crystal & symmetry & system & theory & result & expt. \\
\hline
B2 TiRu & Pm-3m, #221 & at 3 GPa & LDA & volume 14 Å³ per atom & TiRu (Pm-3m) at ambient pressure: volume = 14.42 Å³/atom (diffraction) \\
Si2GeO6 & C222 & - & PBE0@PBE & calculated smallest direct gap 7.424 eV & - \\
marcasite FeS2 & Pnnm & +1% biaxial strain in the (001) plane & r²SCAN & volume 14 Å³ per atom & unstrained FeS2 (Pnnm): volume = 13.61 Å³/atom (diffraction) \\
indium gallium nitride (In2Ga3N5) & R3m, #160 & - & PW91 & calculated smallest direct gap 0.145 eV & In2Ga3N5 (alloy, P63mc): band gap = 2.05 eV (film, optical transmission) \\
BaAl2ZrO6 & P4/mmm & - & PBEsol & volume 10 Å³ per atom & - \\
WMoB4 & R-3m & - & PBEsol & formation energy -0.4 eV per atom & - \\
SnAs (tin monoarsenide) & Fm-3m, #225 & on the lattice of SnSb & PW91 & calculated band gap 0.0 eV & - \\
palladium platinum silicide (PdPt3Si4) & I4mm, #107 & - & MACE-MPA-0 (machine-learned potential) & lowest optical phonon at the zone centre (negative if imaginary) 69.04 cm⁻¹ & - \\